## low kalsilite (AlKSiO4)
LDA results
remark: doubtful: it includes the strain energy of another functional's geometry
E_f: -3.04 eV/atom
experimental value: formation enthalpy -2111.8 kJ/mol (kalsilite, 298 K)

## monoclinic TiCrAgS4 [#10]
PET-OMat-S (machine-learned potential) results
E_f: -0.83 eV/atom

## cubic AlOsBa2S6 [#225]
LDA results
remark: doubtful: it includes the strain energy of another functional's geometry
E_f: -1.13 eV/atom

## hexagonal Pt2Co3Re3 [#187]
revPBE results
remark: doubtful: it includes the strain energy of another functional's geometry
E_f: 0.03 eV/atom

## Zn2SnGeN4 [Pc]
PET-OMat-S (machine-learned potential) results
E_f: -0.11 eV/atom

## InGa2AlSb4 [P1], P1 order with 67% unlike pairs
MACE-MPA-0 (machine-learned potential) results
E_f: -0.15 eV/atom

## monoclinic ordered PbS0.8Se0.2 [#12]
SevenNet-l3i5 (machine-learned potential) results
E_f: -0.55 eV/atom

## Mo2W2Se7Te [P3m1]
LDA results
remark: doubtful: it includes the strain energy of another functional's geometry
E_f: -0.59 eV/atom

## monoclinic InAlGa2S6 [#8]
r2SCAN results
E_f: -0.87 eV/atom

## trigonal Au3KNI [#156]
PBEsol results
E_f: 0.12 eV/atom

## tetragonal lead hafnate [#99]
PBE results
E_f: -2.55 eV/atom

## MgHo4Co [F-43m]
PBE results
E_f: -0.16 eV/atom

## orthorhombic ordered Zr0.5Ti0.5O2 [#31]
revPBE results
remark: doubtful: it includes the strain energy of another functional's geometry
E_f: -3.01 eV/atom
experimental value: ZrTiO4 (orthorhombic alpha-PbO2 type, disordered, Pbcn): formation enthalpy -2015 kJ/mol (powder, 298 K, oxide-melt solution calorimetry with tabulated oxide enthalpies)

## monoclinic V3WSi2Ge2 [#6]
rSCAN results
remark: doubtful: it includes the strain energy of another functional's geometry
E_f: -0.13 eV/atom

## orthorhombic Co3Pd2PtSi3 [#38]
optB88-vdW results
remark: doubtful: it includes the strain energy of another functional's geometry
E_f: -0.42 eV/atom

## InAl2P2As [P3m1]
PBEsol results
E_f: -0.38 eV/atom